According to PET-OMat-S (machine-learned potential), CGe4 in R3m, No. 160 (+2% biaxial strain parallel to (0001)) has an average volume per atom of 19.6 A^3/atom. At the r²SCAN level, AgS2Sc in P3m1, No. 156 shows an average volume per atom of 20.9 A^3/atom. At the HSE12s level, AsBiO4Y4 in Cmmm, No. 65 shows an average volume per atom of 19.1 A^3/atom. According to GGA-PBEsol, CaLaNi2Si4 in Amm2 (at 2 GPa) has an average volume per atom of 16.7 A^3/atom. According to r²SCAN, Lu2ZnIn in I4/mmm has an average volume per atom of 22.8 A^3/atom. According to LDA, Si7Sn in R3, No. 146 has an average volume per atom of 19.0 A^3/atom. At the GGA-PBEsol level, MgSSeZn in P1, No. 1 (+2.4% biaxial strain parallel to (001)) shows an average volume per atom of 22.5 A^3/atom. At the r2SCAN+rVV10 level, hafnium triselenide in P2_1/m, No. 11 shows an average volume per atom of 23.6 A^3/atom. At the MACE-MPA-0 (machine-learned potential) level, Ba10CdMg in I4/mmm, No. 139 shows an average volume per atom of 55.2 A^3/atom. As measured, unstrained IrNb (P4/mmm) has a volume of 15.67 Å³/atom (diffraction). According to HSE06, CuAu-type IrNb (-0.8% biaxial strain parallel to (110)) has an average volume per atom of 15.5 A^3/atom. According to GGA-PBEsol, K2SnHfTe4 in P2/m has an average volume per atom of 33.2 A^3/atom. According to HSE06, Hg5S2Se2Te in I-4m2, No. 119 has an average volume per atom of 29.1 A^3/atom.